crystal	space group	method	mean atomic volume [Å³ per atom]	measured
titanium oxide (Ti6O)	P-31m	DFT (r2SCAN)	15.2	volume 15.43 Å³/atom (diffraction)
intermetallic Ti4PtAg	P4/mmm	MACE-MPA-0 (machine-learned potential)	16.6	-